| compound | symmetry | system | functional | remark | result | experiment |
|---|---|---|---|---|---|---|
| KTl2AlF6 | Fm-3m | - | WC | - | atomic volume 16.1 Å^3/atom | - |
| AuO2F6 | P-1 | at 3 GPa | rVV10 | without LO-TO splitting | ω_max(Γ) 1662 1/cm | - |
| 8H-SiC | - | - | PET-OMAD-S (machine-learned potential) | - | atomic volume 10.3 Å^3/atom | volume 10.34 Å³/atom (8-layer polytype, diffraction) |
| In4N2PAs | P-42m | - | PBEsol | metallic, and in good metals electrons carry most of the heat; the lattice part leaves out scattering by electrons, so may be too high | frequency of the lowest Γ-point optical mode (negative values denote imaginary frequencies) 66.53 1/cm; average lattice thermal conductivity at 300 K 15.51 W/m·K; κ_lat ⊥ c at 300 K 16.84 W/m·K; c-axis phonon thermal conductivity κph at T = 300 K 12.86 W/m·K; κl,avg (300 K, no isotope scattering) 15.54 W/m·K | - |